## Zn$_{3}$CdSeTe$_{3}$ [R3m, #160]
Stillinger-Weber (force field) results
remark: without LO-TO splitting
highest-frequency Γ mode without LO–TO splitting: 297 cm^-1

## tellurium [P3$_{1}$21, #152], under +1.5% shear between [0001] and [1$\bar{1}$00]
optB88-vdW results
remark: without LO-TO splitting
highest-frequency Γ mode without LO–TO splitting: 127 cm^-1
experiment: unstrained Te (P3221): highest zone-centre phonon 141 cm⁻¹ (Raman at room temperature)

## AlRhTiMg [F$\bar{4}$3m, #216]
PET-OMAD-S+D3(BJ) (machine-learned potential) results
remark: without LO-TO splitting
highest-frequency Γ mode without LO–TO splitting: 376 cm^-1

## TiPtAl5 [P4/mmm]
DFT-PBEsol results
remark: without LO-TO splitting
highest-frequency Γ mode without LO–TO splitting: 348 cm^-1